Computed values

scandium tantalum oxide (ScTaO₄) in Cmmm by r2SCAN → theoretical E_g 3.11 eV
lithium rhodium fluoride (LiRhF₄) in P2/c by r2SCAN → theoretical E_g 1.90 eV
TiO(OH)2 in Imm2 by r2SCAN+rVV10 → theoretical E_g 2.74 eV
BaTe2Br in Cmcm by r2SCAN+rVV10 → theoretical E_g 0.00 eV
SrSnP2S6 in P21 by HSE06 → theoretical E_g 3.15 eV
lithium palladium hydride (Li₃Pd₂H) in P-3m1 by r2SCAN → theoretical E_g 0.00 eV
copper cobalt rhodium oxide (Cu₂CoRhO₄) in R-3m by DD-r2SCANH with spin-orbit coupling → theoretical E_g 1.71 eV
Cs₂BrClF₂ in Cmcm by HSE06 → theoretical E_g 4.31 eV
Li-Ba-In compound LiBaIn₃ in I-4m2 by r2SCAN → theoretical E_g 0.00 eV
Tl2HgSnSe4 in I-42m by r2SCAN → theoretical E_g 1.04 eV [observed: band gap 1.26 eV]
LuSb₂O₄Cl in R-3m by HSE06 → theoretical E_g 3.20 eV
BeSiN₂ in P-4m2 by r2SCAN → theoretical E_g 4.04 eV
copper gallium sulfide (Cu₉Ga₁₃S₂₄) in P-4 by HSE06+D3 → theoretical E_g 1.75 eV
lithium zinc oxide (LiZnO) in R-3m by rev-vdW-DF2 → theoretical E_g 1.09 eV
calcium beryllium arsenide (Ca₂BeAs₂) in P-6m2 by r2SCAN+rVV10 → theoretical E_g 0.00 eV
KBaGeP₂ in Fmmm by HSE06 → theoretical E_g 1.02 eV